We ran r2SCAN on CdO [Fm-3m] and found that its V/N is 13.2 Å3/atom. In experiments on CdO (Fm-3m), the volume is 12.95 Å³/atom (diffraction). When Li2AgAl [Fm-3m] is calculated with PBE, the V/N is 15.4 Å3/atom. Experiment gives Li2AgAl (F-43m) a volume of 16.00 Å³/atom (diffraction). When VW₂N₃ [R32] (biaxially strained by +2.4% in the (0001) plane) is calculated with LDA, the V/N is 9.8 Å3/atom. When ZrPtS4 [P2/m] (+1% uniaxial strain along [010]) is calculated with PET-OMAD-S+D3(BJ) (machine-learned potential), the V/N is 18.4 Å3/atom. When Nb₂P₅ [Pnma] (biaxially strained by +0.5% in the (001) plane) is calculated with SevenNet-0 (machine-learned potential), the V/N is 16.2 Å3/atom. We ran SevenNet-l3i5 (machine-learned potential) on Pb2NbSnO6 [P4/mmm] and found that its V/N is 14.0 Å3/atom. When W₂Co₂CuAl₃ [Pmmm] (biaxially strained by +1.5% in the (100) plane) is calculated with PET-OMat-S (machine-learned potential) (remark: doubtful: it relaxed to a cell whose proportions differ from the given one's by over 8%), the V/N is 13.6 Å3/atom. We ran PBEsol on TiGe [F4̄3m] and found that its V/N is 24.0 Å3/atom. When Ti3NiSi4 [Pm] (+0.75% biaxial strain in the (001) plane) is calculated with PBEsol, the V/N is 13.8 Å3/atom. We ran PBEsol on NbW₂Mo₂Si₁₀ [Fmmm] and found that its V/N is 13.5 Å3/atom. We ran PET-OMat-S+D3(BJ) (machine-learned potential) on CoRh₂O₄ [Fd3̄m] (at 6 GPa) and found that its V/N is 10.8 Å3/atom. We ran MACE-MPA-0 (machine-learned potential) on HfTi₃O₈ [Cm] (at 10 GPa) and found that its V/N is 12.1 Å3/atom. We ran rigid-ion Morse (force field) on SnGeSi2O8 [P1] and found that its V/N is 16.6 Å3/atom. We ran LDA on rock-salt ScSe [Fm3̄m] and found that its V/N is 19.1 Å3/atom. Measurements on ScSe (Fm-3m) find a volume of 20.09 Å³/atom (diffraction). We ran r2SCAN on Sn₃Ge₄Te₇ [C2/m] (biaxially strained by -1.5% in the (010) plane) and found that its V/N is 28.3 Å3/atom. We ran EAM (force field) on NiPtAg₂Cu₄ [P4/mmm] (biaxially strained by -2.4% in the (001) plane) and found that its V/N is 13.5 Å3/atom. When PtNi3Si4 [R3] (-1.5% biaxial strain in the (0001) plane) is calculated with PBEsol, the V/N is 12.0 Å3/atom. We ran PBEsol on ScInN2 [Pmm2] (-0.75% biaxial strain in the (001) plane) and found that its V/N is 11.8 Å3/atom. We ran r2SCAN+rVV10 on SiS₂ [P2₁/c] (biaxially strained by +1.5% in the (100) plane) and found that its V/N is 23.4 Å3/atom. Experiment gives unstrained SiS2 (I-42d) a volume of 21.34 Å³/atom (diffraction). We ran PBEsol on LuMnHg₂ [P4/mmm] (biaxially strained by +2% in the (100) plane) and found that its V/N is 20.3 Å3/atom. When CsReN₂F₂ [C2/c] (uniaxial [100] strain of +1%) is calculated with PET-OMat-S+D3(BJ) (machine-learned potential), the V/N is 19.3 Å3/atom. We ran MACE-MPA-0 (machine-learned potential) on Bi₂RuAlO₆ [C2/m] and found that its V/N is 12.2 Å3/atom. We ran r2SCAN on zinc-blende AlSb and found that its V/N is 29.4 Å3/atom. When it is measured, the volume is 28.86 Å³/atom (diffraction). We ran PBEsol on WMoAl₁₀ [P312] and found that its V/N is 15.2 Å3/atom.